Ba$_{2}$BiNbO$_{6}$ (No. 12) by DD-RSH-CAM => theoretical min. direct gap 3.796 eV [experimental value: Ba2BiNbO6 (double perovskite, R-3): smallest direct gap = 3.24 eV (film, UV-vis transmission and reflection)]
AgAlS2 (P-4m2) by HSE06 => theoretical min. direct gap 2.693 eV [experimental value: AgAlS2 (I-42d): band gap = 3.19 eV (single crystal, 300 K, thermoreflectance)]
K$_{2}$CaIBr$_{3}$ (No. 8), +3% uniaxial strain along [010], other dimensions held by r2SCAN => theoretical min. direct gap 4.255 eV
rutile SnO2 (P42/mnm), +2% biaxial strain in the (100) plane, other dimensions held by PBEsol => theoretical min. direct gap 0.475 eV [experimental value: unstrained SnO2 (tetragonal, P42/mnm): band gap = 3.54 eV (300 K)]
Zn5S2SeTe2 (R3m), +1% uniaxial strain along [1-100] by AM05 => theoretical min. direct gap 0.466 eV
SrSeS (No. 63), on the lattice of BaSeS by HSE06+D3 => theoretical min. direct gap 2.107 eV
SrC$_{2}$ (No. 12) by PBEsol => theoretical min. direct gap 2.499 eV
MgBi4O8 (P-1), +2% biaxial strain in the (001) plane, other dimensions held by evGW0@r2SCAN => theoretical min. direct gap 2.346 eV
Sc$_{2}$GaN$_{3}$ (No. 71), +2.4% biaxial strain in the (001) plane by vdW-DF-cx => theoretical min. direct gap 1.785 eV
Al$_{3}$AsSb$_{2}$ (No. 156) by DD-PBE0 => theoretical min. direct gap 0.820 eV
In$_{2}$C$_{3}$N$_{6}$ (No. 12), on the lattice of Y2C3N6 by GW (G0W0 from r2SCAN) => theoretical min. direct gap 1.879 eV
Al$_{2}$Ga$_{2}$P$_{2}$AsSb (No. 25) by HISS => theoretical min. direct gap 1.577 eV
Sc2Se2Te (Immm) by HSE12 => theoretical min. direct gap 2.409 eV
Mg$_{2}$HgZn$_{2}$Te$_{5}$ (No. 160), at 0.5 GPa by HSE06 => theoretical min. direct gap 1.469 eV
Ga$_{4}$AsSb$_{3}$ (No. 25) by r2SCAN50 (remark: doubtful) => theoretical min. direct gap 2.913 eV [experimental value: GaAs0.25Sb0.75 (alloy, F-43m): band gap = 0.68 eV (polycrystal, 300 K, optical)]
MgB$_{2}$O$_{4}$ (No. 15) by r2SCAN => theoretical min. direct gap 7.887 eV
TaPtTl (No. 216) by HSE06 => theoretical min. direct gap 1.428 eV
SrSnS$_{3}$ (No. 167), on the lattice of BaSnS3 by LDA (VWN) => theoretical min. direct gap 0.341 eV
AlBP2 (R3m) by PBEsol+D3(BJ) => theoretical min. direct gap 1.514 eV
Cu$_{2}$Se (No. 96), on the lattice of Cu2S by HSE06 => theoretical min. direct gap 1.741 eV [experimental value: unstrained Cu2Se (fluorite, Fm-3m): band gap = 1.2 eV (300 K, direct, uncertain)]
In5Ga2P5As2 (R3m) by HSE06 => theoretical min. direct gap 0.908 eV
SrCaNCl (R-3m) by LDA => theoretical min. direct gap 1.978 eV
NaKInGaF6 (F-43m), +1.5% shear strain between [001] and [110] by r2SCAN+D3(BJ)-ATM => theoretical min. direct gap 4.486 eV
Pb2Ti3O8 (C2/m) by r2SCAN+rVV10 => theoretical min. direct gap 2.166 eV
Li$_{3}$AgCl$_{4}$ (No. 121) by PBEsol => theoretical min. direct gap 3.606 eV
Ba$_{4}$SiGeO$_{8}$ (No. 31), at 8 GPa by PBE0-1/3 => theoretical min. direct gap 8.255 eV
CdI2-type SiS$_{2}$, +0.75% uniaxial strain along [11-20] by PBEsol+D3 => theoretical min. direct gap 1.865 eV
WOCl4 (I4), +1% biaxial strain in the (001) plane, other dimensions held by HSE06 => theoretical min. direct gap 2.669 eV
sphalerite (ZnS) by GW (G0W0 from HSE06) => theoretical min. direct gap 3.899 eV [experimental value: band gap = 3.6 eV (β, 0 K)]
chalcopyrite AgAlSe$_{2}$, +1% uniaxial strain along [001] by PBEsol => theoretical min. direct gap 1.069 eV [experimental value: unstrained AgAlSe2 (chalcopyrite, I-42d): band gap = 2.55 eV]
SnGeSe$_{4}$ (No. 5), -3% uniaxial strain along [100], other dimensions held by r2SCANh => theoretical min. direct gap 2.415 eV, energy difference ΔE with respect to the unstrained lattice 2.276 meV/atom, uniaxial stress σ (positive in tension) -0.837 GPa
SrCaTi2N4 (P4mm) by HSE06 => theoretical min. direct gap 1.903 eV